Simulation summary

α-MgH2 in P42/mnm, (001) surface, 6.0 Å film by PBE+D3 -> conduction band minimum below the vacuum level 1.9 eV
yttrium scandium indium nitride (YScInN3) in P3m1 by GGA-PBE -> calculated energy band gap 1.2 eV
copper oxide (CuO) in P42/mmc by DFT-LDA -> volume 10 Å3/atom; vs experimental value: CuO (C2/c): volume 10.13 Å³/atom (diffraction)
lithium tantalum niobium oxide (Li2TaNbO6) in R3 by r²SCAN (remark: doubtful: it includes the strain energy of another functional's geometry) -> formation energy from the elements -2.9 eV atom⁻¹
rhombohedral perovskite LaAlO3 by HSE -> calculated energy band gap 5.3 eV; vs experimental value: band gap 5.6 eV (single crystal, optical measurement)
vanadium chromium tantalum carbide (V2CrTa3C6) in P-6 by revPBE -> formation energy from the elements 0.0 eV atom⁻¹
dhcp Co in P63/mmc, (0001) face, film 9.9 angstroms in thickness by GGA-PBEsol -> electron work function 5.1 eV; vs experimental value: Co (hcp, P63/mmc): work function 5.1 eV ((0001) face, 300 K, photoemission)
Si8C5Ge3 in P-4, substitutional Sb impurity at the Ge site (site 1 of 2), substitution level 1/6 by PET-MAD-S 1.6 (machine-learned potential) -> substitution energy E_sub 1.4 eV